tetragonal LuO(OH) by hybrid DFT (HSE06) => total magnetic moment per atom 0.00 μ_B/atom
T-YTaO4 [I41/a] by DFT (PBE) => total magnetic moment per atom 0.00 μ_B/atom
hexagonal Sr(OH)2 [P6_3mc] by hybrid DFT (HSE06) => theoretical smallest direct gap 5.44 eV
monoclinic Ra2NdFeO5 [P2_1/c] by r²SCAN+U => mass density 7.39 g cm⁻³, E_hull (compound itself excluded from the hull) -10 meV/atom
AgAuF5 [P2/c] by DFT (r2SCAN) => volume per atom 15.8 Å3/atom
Li2MnF6 [I-42d] by DFT (r2SCAN) (remark: the magnetic order is undecided) => total magnetic moment per atom 0.33 μ_B/atom
orthorhombic K2FeSe2 [Ibam] by r²SCAN+rVV10 => total magnetic moment per atom 0.00 μ_B/atom
hexagonal NaCaBi [P-62m] by r²SCAN+rVV10 => total magnetic moment per atom 0.00 μ_B/atom
tetragonal ThCoIrSi2 [P4/nmm], spin-unpolarized by DFT (r2SCAN) => volume per atom 16.5 Å3/atom
monoclinic PbTaF7 [P2_1/m] by DFT (r2SCAN) => mass density 7.12 g cm⁻³, E_hull (compound itself excluded from the hull) -83 meV/atom, atomisation energy per atom 5.13 eV per atom
monoclinic Pb2OF4 [C2/c] by DFT (r2SCAN) => volume per atom 18.4 Å3/atom
hexagonal RbMnO2 [P-62c] by DFT (r2SCAN) (remark: the magnetic order is undecided) => total magnetic moment per atom 1.00 μ_B/atom
KNH2 [P21/m], gap: G0W0, wavelength: 589, thickness: 500 by r²SCAN with independent particles and G0W0's gap, where absorption reaches 1 per μm => optical absorption edge taken at α = 1 μm⁻¹ 5.06 eV
tetragonal CrCl [I-4m2] by DFT (r2SCAN) => formation energy per atom -0.58 eV per atom
InOsO4 [I41md] by DFT (r2SCAN) => max. atomic moment 1.16 Bohr magnetons, Js 0.00 T
Mg2Si [Pnma] by DFT (r2SCAN) => volume per atom 19.6 Å3/atom; vs measured: Mg2Si (Fm-3m): volume 21.34 Å³/atom (diffraction)
monoclinic Ra(IO3)2 [C2/c] by DFT (PBE) => total magnetic moment per atom 0.00 μ_B/atom
LaMn6GeO12 [P-1] by DFT (r2SCAN) => mass density 5.84 g cm⁻³, E_hull (compound itself excluded from the hull) 25 meV/atom, atomisation energy per atom 5.32 eV per atom
orthorhombic LiGaO2 [Cmc2_1], spin-unpolarized by DFT (r2SCAN) => volume per atom 9.0 Å3/atom; vs measured: LiGaO2 (Pna21): volume 10.75 Å³/atom (diffraction)
monoclinic BeFe2(TeO3)4 [Cc] by r²SCAN+U => total magnetic moment per atom 0.00 μ_B/atom
tetragonal RbFe2O2(PO4) [I-42d] by DFT (r2SCAN) => max. atomic moment 3.44 Bohr magnetons, Js 0.00 T, energy advantage of parallel spin alignment over the best alternative arrangement -432 meV per magnetic atom
CsBi [P212121] by HSE06+D3 => theoretical smallest direct gap 0.86 eV, mass density 6.25 g cm⁻³, E_hull (compound itself excluded from the hull) 16 meV/atom
triclinic CoVMoO7 [P-1] by r²SCAN+U => volume per atom 13.1 Å3/atom
Cu6NiS7 [P3m1] by DFT (r2SCAN) => max. atomic moment 0.83 Bohr magnetons, energy advantage of parallel spin alignment over the best alternative arrangement -17 meV per magnetic atom
orthorhombic Ni5Si3 [Pbam] by DFT (PBE) => mass density 7.09 g cm⁻³, atomisation energy per atom 5.16 eV per atom, density of states at the Fermi energy 0.55 per eV per atom
defect chalcopyrite CdAl2Se4 [I-4] by hybrid DFT (HSE06) => theoretical smallest direct gap 3.07 eV, mass density 4.36 g cm⁻³, E_hull (compound itself excluded from the hull) -21 meV/atom; vs measured: band gap 2.95 eV (single crystal, 295 K, transmittance and reflectance), density 4.54 g/cm³ (defect chalcopyrite)
cubic LiMgAs [F-43m] by DFT (r2SCAN) => volume per atom 19.6 Å3/atom
tetragonal MnCr2O2F4 [P4_2/mnm] by r²SCAN+U+rVV10 => max. atomic moment 4.12 Bohr magnetons, Js 0.00 T, energy advantage of parallel spin alignment over the best alternative arrangement -19.8 meV per magnetic atom
BaCdO2 [P3121] by r²SCANh => volume per atom 19.5 Å3/atom; vs measured: BaCdO2 (Pnma): volume 16.86 Å³/atom (diffraction)
cubic Li2TlSb [Fm-3m] by DFT (PBE) => mass density 6.39 g cm⁻³, E_hull (compound itself excluded from the hull) 16 meV/atom, atomisation energy per atom 2.40 eV per atom
monoclinic MnAlBr5 [C2/c] by r²SCAN+U+rVV10 => max. atomic moment 4.50 Bohr magnetons, Js 0.00 T, energy advantage of parallel spin alignment over the best alternative arrangement -11 meV per magnetic atom
tetragonal Ba6NiCd2 [I4/m] by DFT (r2SCAN) => max. atomic moment 0.18 Bohr magnetons, Js 0.02 T, magnitude of the spin polarisation P at the Fermi energy 6 %, energy advantage of parallel spin alignment over the best alternative arrangement 5.7 meV per magnetic atom